Computed values

[r²SCAN+rVV10] Pt2TeSe4 (P-1, #2): density = 8.20 g/cm³, energy above competing phases = 23 meV/atom, cohesive energy = 4.01 eV/atom
[r2SCAN meta-GGA] Nb4ZnSi7 (C2): volume = 15 Å³/atom
[r2SCAN meta-GGA] MoNa3N3 (Cmc2_1, #36): density = 3.22 g/cm³, energy above competing phases = -52 meV/atom, cohesive energy = 3.86 eV/atom
[r2SCAN meta-GGA] Zn3Mn4Hf2C3 (C2/m, #12): density = 8.95 g/cm³, cohesive energy = 4.75 eV/atom, states at Fermi level = 0.104 per eV per atom
[r²SCAN+U+rVV10] CuFe(CO3)2 (P-1): density = 4.22 g/cm³, energy above competing phases = 3 meV/atom
[r2SCAN meta-GGA] Fe10SmSi2 (Immm, #71): volume = 13 Å³/atom
[r²SCAN+U] NiCu2F8 (C2, #5): volume = 13 Å³/atom
[r2SCAN meta-GGA] SrIrO4 (Pbcn): formation energy = -1.6 eV/atom
[r²SCAN+U+rVV10] CuLiO2 (C2/m, #12): volume = 9 Å³/atom
[r2SCAN meta-GGA] TiSrO (Amm2, #38): largest atomic moment = 1.05 μB, magnetisation = 0.01 T, size of the spin polarisation at Fermi level = 4 %, lead of parallel spins over the best other order = -20 meV per magnetic atom
[r2SCAN meta-GGA] MnCoB (Pmma), (211) surface: surface energy = 2.9 J/m2
[r²SCAN+U] VO2 (I4/m, #87): volume = 11 Å³/atom; vs expt.: VO2 (P21/c): volume 9.84 Å³/atom (diffraction)
[r²SCAN+rVV10] Sc2GeSe5 (P2_1/c, #14): density = 4.59 g/cm³, energy above competing phases = 64 meV/atom, cohesive energy = 4.53 eV/atom
[r2SCAN meta-GGA] Ni2FeGe2 (Cm, #8): bulk modulus = 142 GPa
[r2SCAN meta-GGA] Al3C2N (R-3m, #166): density = 3.01 g/cm³, energy above competing phases = 167 meV/atom, cohesive energy = 5.64 eV/atom, states at Fermi level = 0.07 per eV per atom
[r²SCAN+rVV10] BiTa7 (P4/nmm, #129), spin-paired calculation: density = 15.71 g/cm³, cohesive energy = 7.60 eV/atom, states at Fermi level = 0.977 per eV per atom